{"compound": "NbSn2S5Se", "space_group": "P3m1", "method": "PBEsol+DMFT", "max. long-lived d moment (PM state) [Bohr magnetons]": 0.239, "instantaneous d-shell moment (maximum over sites) [Bohr magnetons]": 1.700, "ratio of the quasiparticle effective mass to the band mass": 1.177}
{"compound": "AgPbSeF", "space_group": "P4/nmm, No. 129", "system": "ε_biax = -1% in the (001) plane", "method": "r2SCAN meta-GGA", "remark": "doubtful: two programs disagree under PBEsol", "CBM effective mass [m₀]": 0.68}
{"compound": "ordered Hf0.25Zr0.25Ti0.5N", "space_group": "R3m, No. 160", "system": "under 9 GPa pressure", "method": "DFT (PBEsol)", "calculated Eg [eV]": 0.0}
{"compound": "BaSbH", "space_group": "P1, No. 1", "system": "ε_biax = +3% in the (010) plane", "method": "TASK", "hole eff. mass (directional harmonic avg.) [m₀]": 0.637}
{"compound": "Al3PO7", "space_group": "R3m, No. 160", "method": "r2SCAN meta-GGA", "formation energy per atom [eV atom⁻¹]": -3.1}
{"compound": "CrSe", "space_group": "Cmcm, No. 63", "method": "HSE06 hybrid DFT", "largest single-site spin moment (m_max) [Bohr magnetons]": 3.861, "observed": "CrSe (P63/mmc): ordered moment 2.9 μB (powder, for Cr, in the basal plane, neutron diffraction)"}
{"compound": "TaRuNi4", "space_group": "F-43m, No. 216", "method": "DFT-LDA", "remark": "doubtful: it includes the strain energy of another functional's geometry", "formation energy per atom [eV atom⁻¹]": -0.2}
{"compound": "TaW2C2", "space_group": "P63/mmc", "method": "DFT-LDA", "remark": "doubtful: it includes the strain energy of another functional's geometry", "formation energy per atom [eV atom⁻¹]": 0.0}
{"compound": "SrMoFeP2", "space_group": "I-4m2, No. 119", "system": "120° spin spiral", "method": "DFT (PBEsol)", "near-Fermi-level density of states (DOS, window half-width ≈ 0.4 eV) [states/eV per atom]": 0.718, "largest single-site spin moment (m_max) [Bohr magnetons]": 1.688, "total energy with respect to the ferromagnetically initialised state [meV per Fe atom]": 8.731}
{"compound": "Sc2Rh4Ag2B", "space_group": "I4/mmm, No. 139", "method": "MACE-MPA-0 (machine-learned potential)", "mean atomic volume [Å^3/atom]": 15}
{"compound": "ordered Hf0.5Zr0.5SiC2", "space_group": "P3m1, No. 156", "method": "PET-OMat-S (machine-learned potential)", "formation energy per atom [eV atom⁻¹]": -0.1}
{"compound": "L12 Fe3Ge", "system": "(001) in-plane biaxial strain of +3%, no out-of-plane cell relaxation", "method": "TM", "magnetization M [Bohr magnetons per atom]": 1.7, "observed": "unstrained Fe3Ge (cubic, Pm-3m): saturation moment per atom 1.65 μB"}
{"compound": "Zr3Ni4Ge2Si2", "space_group": "Immm, No. 71", "system": "ε_biax = +2% in the (010) plane", "method": "r2SCAN meta-GGA", "lattice parameter along the a axis [Å]": 3.950, "b-axis length [Å]": 6.344, "lattice parameter c [Å]": 13.09, "density [g/cm^3]": 7.189, "avg. NN distance rNN [Å]": 2.486, "minimum distance from Si to its nearest neighbors [Å]": 2.357}
{"compound": "Ti2Au2AlTl", "space_group": "P-4m2, No. 115", "method": "DFT-LDA", "formation energy per atom [eV atom⁻¹]": -0.3}
{"compound": "Ti6AlGa2N3", "space_group": "C2/m, No. 12", "system": "C2/m atomic arrangement with 33% mixed pairs", "method": "DFT (PBEsol)", "formation energy per atom [eV atom⁻¹]": -1.3}
{"compound": "SnBr2I2", "space_group": "C2/c, No. 15", "method": "r2SCAN meta-GGA", "CBM effective mass [m₀]": 0.92}
{"compound": "IrPt2Cu3", "space_group": "Pmmm, No. 47", "method": "r2SCAN meta-GGA", "incompressibility [GPa]": 228}
{"compound": "Ba3P2O2Te6", "space_group": "P-3m1, No. 164", "method": "MACE-MPA-0 (machine-learned potential)", "formation energy per atom [eV atom⁻¹]": -1.3}
{"compound": "La3Sb2Te", "space_group": "P-3m1, No. 164", "method": "MACE-MPA-0 (machine-learned potential)", "Hill-averaged shear modulus GH [GPa]": 27.28, "Young's modulus (Voigt–Reuss–Hill average) [GPa]": 69.16, "stiffness matrix element C11 [GPa]": 84.84, "stiffness matrix element C12 [GPa]": 26.05, "stiffness matrix element C13 [GPa]": 38.53, "stiffness matrix element C33 [GPa]": 69.99}
{"compound": "KLiMoO4", "space_group": "I-4", "method": "HSE06 hybrid DFT", "formation energy per atom [eV atom⁻¹]": -2.1}
{"compound": "Au2PbSb", "space_group": "P4/mmm, No. 123", "method": "rMS-RPBEl", "mean atomic volume [Å^3/atom]": 24}
{"compound": "thortveitite-type In2Ge2O7", "system": "+3% [001]/[010] shear strain", "method": "r²SCAN+D3(BJ)", "remark": "doubtful", "hole eff. mass (directional harmonic avg.) [m₀]": 1.387}
{"compound": "ZrCrSe4", "space_group": "P2/m", "method": "vdW-DF-C09", "magnetization M [Bohr magnetons per atom]": 0.4}
{"compound": "ordered Ba0.5Sr0.5Zn2O3", "space_group": "C2/m, No. 12", "method": "DFT (PBEsol)", "remark": "doubtful", "hole eff. mass (directional harmonic avg.) [m₀]": 1.017}
{"compound": "Pb4SnSe4Te", "space_group": "R3m", "method": "LAK", "remark": "doubtful", "hole eff. mass (directional harmonic avg.) [m₀]": 0.150}
{"compound": "PdPt5Ge3", "space_group": "Amm2, No. 38", "method": "PBEsol+SOC", "calculated Eg [eV]": 0.0}
{"compound": "β-Ge3N4", "space_group": "P63/m", "system": "+3% biaxial strain in the (11-20) plane", "method": "HSE06 hybrid DFT", "lattice parameter c [Å]": 3.167, "density [g/cm^3]": 5.125, "avg. NN distance rNN [Å]": 1.845, "minimum distance from Ge to its nearest neighbors [Å]": 1.837, "longest Ge–neighbour distance in the first coordination sphere [Å]": 1.874, "strain perpendicular to the (11-20) plane [%]": -2.448, "observed": "unstrained Ge3N4 (hexagonal): density 5.25 g/cm³ (powder, 298 K); unstrained Ge3N4 (β, P63/m): a = 8.028, c = 3.077 Å"}
{"compound": "Sr5PbTe6", "space_group": "P-31m, No. 162", "method": "WC", "remark": "doubtful: it includes the strain energy of another functional's geometry", "formation energy per atom [eV atom⁻¹]": -1.4}
{"compound": "Mn3Co4Pd", "space_group": "P-4m2, No. 115", "method": "PBEsol+DMFT", "max. long-lived d moment (PM state) [Bohr magnetons]": 3.678, "instantaneous d-shell moment (maximum over sites) [Bohr magnetons]": 3.809}
{"compound": "MoZrCN", "space_group": "P4mm, No. 99", "method": "r2SCAN meta-GGA", "formation energy per atom [eV atom⁻¹]": -0.8}
{"compound": "Ba2HfBiO6", "space_group": "R-3, No. 148", "method": "DFT (PBEsol)", "density [g/cm^3]": 8.203, "avg. NN distance rNN [Å]": 2.210, "lattice parameter along the a axis [Å]": 6.028, "lattice parameter c [Å]": 14.63, "avg. NN distance at the Ba site (6 neighbors) [Å]": 2.857}
{"compound": "RbI", "space_group": "R3m, No. 160", "method": "SOGGA", "hole eff. mass (directional harmonic avg.) [m₀]": 1.297}